{"formula": "trigonal Te", "sg": "P3121", "case": "at 4.5 GPa", "experiment": "Te (P3221) at ambient pressure: a = 4.456, c = 5.928 Å (293 K, selected value from a critical compilation); Te (hexagonal-rhombohedral, metallic, P3121) at ambient pressure: density = 6.24 g/cm³", "xc": "PBE+D3(BJ)", "lattice constant a [Å]": 4.111, "c [Å]": 5.944, "crystal density [g/cc]": 7.308, "mean NN distance [Å]": 2.937, "shortest Te–neighbor distance in the first coordination shell [Å]": 2.937, "distance from tellurium to the furthest atom in its first coordination sphere [Å]": 2.937}
{"formula": "Cd3BN3", "sg": "P4/mmm, tetragonal", "xc": "rev-vdW-DF2", "mean density of states in a window of roughly ±0.2 eV centred on EF [states/eV per atom]": 0.082}
{"formula": "In5P3As2", "sg": "I-4m2, tetragonal", "xc": "SevenNet-0 (machine-learned potential)", "GH [GPa]": 24.55, "E_Hill [GPa]": 63.73, "single-crystal elastic constant C11 [GPa]": 90.00, "single-crystal elastic constant C12 [GPa]": 33.45, "single-crystal elastic constant C13 [GPa]": 38.38, "single-crystal elastic constant C33 [GPa]": 73.36}
{"formula": "K2NiF4-type calcium orthogermanate", "case": "at 10 GPa", "experiment": "Ca2GeO4 (Pnma) at ambient pressure: volume = 14.46 Å³/atom (295 K, diffraction)", "xc": "DFT (PBEsol)", "cell volume per atom [Å³/atom]": 11.0}
{"formula": "Ga3AlP3As", "sg": "Amm2", "case": "+2.4% uniaxial strain along [100]", "xc": "GFN1-xTB (tight binding)", "strain energy per atom [meV per atom]": 3.560, "σ_uniaxial (tensile > 0) [GPa]": 2.113}
{"formula": "Ag2NiSn", "sg": "Pmn2_1, orthorhombic", "case": "-2.4% biaxial strain in the (010) plane", "xc": "DFT (PBEsol)", "cell volume per atom [Å³/atom]": 15.9}
{"formula": "Ba2TiSnO6", "sg": "P4/mmm", "xc": "DFT (r2SCAN)", "remark": "doubtful", "hole effective mass (harmonic mean over directions) [m_e]": 1.163}
{"formula": "WSSe", "sg": "R3m, rhombohedral", "experiment": "WSSe (alloy, P63/mmc): optical gap = 1.77 eV (1 layer, micro-photoluminescence peak)", "xc": "PBE0@PBE", "calculated direct band gap [eV]": 3.022}
{"formula": "K2TaNbO6", "sg": "Amm2, orthorhombic", "experiment": "KTa0.5Nb0.5O3 (alloy): band gap = 3.6 eV", "xc": "PBE0@PBE", "calculated energy band gap [eV]": 4.50}
{"formula": "LiNbO3", "sg": "C2/m", "xc": "DFT (PBEsol)", "energy per atom referenced to the R-3c structure [meV per atom]": 19.87}
{"formula": "ScGa2AlSe6", "sg": "Cm, monoclinic", "case": "at 3 GPa", "xc": "GLLB-SC", "conduction-band effective mass [m_e]": 0.36}
{"formula": "bismuth niobate", "sg": "Pnna, orthorhombic", "xc": "DFT (r2SCAN)", "enthalpy of formation [eV atom⁻¹]": -2.30}
{"formula": "barium hexafluorostannate", "sg": "R-3, rhombohedral", "case": "+1.5% biaxial strain in the (0001) plane", "xc": "DFT (PBE)", "remark": "doubtful: the cell may not be fully relaxed", "conduction-band effective mass [m_e]": 0.64}
{"formula": "GeSi2O6", "sg": "C222, orthorhombic", "case": "-1.5% biaxial strain in the (001) plane", "xc": "GLLB-SC", "conduction-band effective mass [m_e]": 0.59}
{"formula": "HFeS2", "sg": "Cmcm, orthorhombic", "xc": "DFT (PBE)", "remark": "doubtful", "mean density of states in a window of roughly ±0.2 eV centred on EF [states/eV per atom]": 0.818}
{"formula": "CdI2-type titanium ditelluride", "case": "+3% biaxial strain in the (0001) plane", "xc": "r2SCAN+rVV10", "mean density of states in a window of roughly ±0.2 eV centred on EF [states/eV per atom]": 0.391, "⟨vF⟩ [10⁵ m/s]": 3.577, "strain energy per atom [meV per atom]": 12.89, "average in-plane stress (tensile positive) [GPa]": 2.551}
{"formula": "ScCd2AsO6", "sg": "P4/mmm, tetragonal", "xc": "PBE+U", "remark": "doubtful", "mean density of states in a window of roughly ±0.2 eV centred on EF [states/eV per atom]": 0.014}
{"formula": "Zr2Ti2Si3Ge", "sg": "Pm, monoclinic", "case": "+0.75% shear strain between [100] and [001]", "xc": "MACE-MPA-0 (machine-learned potential)", "strain energy per atom [meV per atom]": 0.249, "shearing stress [GPa]": 0.645}
{"formula": "NiSi2", "sg": "I4/mmm", "experiment": "NiSi2 (Fm-3m): volume = 13.17 Å³/atom (diffraction)", "xc": "DFT (r2SCAN)", "cell volume per atom [Å³/atom]": 12.6}
{"formula": "Pb2BiTaO6", "sg": "Pmm2", "case": "at 1.5 GPa", "xc": "DFT (PBEsol)", "conduction-band effective mass [m_e]": 0.52}
{"formula": "PbCuO2", "sg": "P4/mmm, tetragonal", "xc": "AM05", "remark": "without LO-TO splitting", "maximum zone-center phonon frequency (no LO-TO splitting) [cm⁻¹]": 491}
{"formula": "cobalt", "sg": "Fm-3m, cubic", "experiment": "C12 = 160 GPa (298 K); Co (cubic close-packed (fcc), nanocrystalline, Fm-3m): ordered moment = 1.8 μB (film, 21.6 nm, for Co, 300 K, SQUID magnetometry)", "xc": "WC", "single-crystal elastic constant C12 [GPa]": 194.9, "highest spin magnetic moment among all atomic sites [μ_B]": 1.615}
{"formula": "NbMoRu6", "sg": "P4/mmm, tetragonal", "xc": "PW91", "min. optical phonon freq. at Γ (imag. as negative) [cm⁻¹]": 127.1}
{"formula": "Li2ZrTeO6", "sg": "R3, rhombohedral", "case": "+1.6% biaxial strain in the (0001) plane", "xc": "r2SCAN+D3(BJ)-ATM+SOC", "calculated direct band gap [eV]": 4.072}
{"formula": "Al2PAs", "sg": "R3m, rhombohedral", "case": "-0.5% uniaxial strain along [1-100]", "xc": "r2SCAN+D3(BJ)", "strain energy per atom [meV per atom]": 0.220, "σ_uniaxial (tensile > 0) [GPa]": -0.645}
{"formula": "PtPdNi2Ge4", "sg": "Pm, monoclinic", "xc": "DFT (PBEsol)", "mean density of states in a window of roughly ±0.2 eV centred on EF [states/eV per atom]": 0.272}
{"formula": "CsRbYTlCl6", "sg": "F-43m, cubic", "xc": "DFT (PBEsol)", "remark": "without LO-TO splitting", "maximum zone-center phonon frequency (no LO-TO splitting) [cm⁻¹]": 288}
{"formula": "rock-salt TlBr", "sg": "Fm-3m", "case": "-1.2% uniaxial strain along [001]", "experiment": "unstrained TlBr (cubic, Pm-3m): band gap = 2.64 eV (4.2 K)", "xc": "DFT-LDA", "calculated energy band gap [eV]": 1.72}
{"formula": "Li7Mn4CoO12", "sg": "C2, monoclinic", "case": "+1% biaxial strain in the (001) plane", "xc": "DFT (PBEsol)", "remark": "not the ground state", "lattice constant a [Å]": 5.072, "b-axis length [Å]": 8.507, "c [Å]": 9.528, "crystal density [g/cc]": 4.238, "mean NN distance [Å]": 1.948, "shortest Li–neighbor distance in the first coordination shell [Å]": 1.998}
{"formula": "lanthanum gallate", "sg": "Pm-3m, cubic", "experiment": "LaGaO3 (Pnma): band gap = 4.4 eV", "xc": "HSE06@PBE", "calculated direct band gap [eV]": 5.326}
{"formula": "RbBiRu2O6", "sg": "P4/mmm, tetragonal", "xc": "DFT (r2SCAN)", "mean density of states in a window of roughly ±0.2 eV centred on EF [states/eV per atom]": 0.438}
{"formula": "rock-salt InN", "sg": "Fm-3m", "xc": "PET-OMAD-S (machine-learned potential)", "GH [GPa]": 99.70, "E_Hill [GPa]": 250.7, "relative energy vs. the wurtzite polymorph [meV per atom]": 162.4, "Poisson's ratio (Hill)": 0.257, "polycrystalline longitudinal sound velocity [km/s]": 5.988, "transverse elastic wave velocity in the polycrystal [km/s]": 3.424}